Simulation summary

Experiment gives CsF (Fm-3m) an electronic permittivity of 2.16 (293 K) and a refractive index of 1.478 (cubic, at 589 nm, 298 K). DFT (PBEsol) predicts that rock-salt CsF (Fm-3m, cubic) has a direction-averaged optical dielectric constant of 2.417, a long-wavelength index of refraction (isotropic average) of 1.554 and an optical anisotropy Δn (n_e − n_o) of 0.000.
DFT (PBEsol) predicts that gamma-Y2Si2O7 (P21/c) has a shortest bond length from O to its first coordination sphere of 1.631 angstrom and a first-shell O bond distance (max.) of 1.646 angstrom.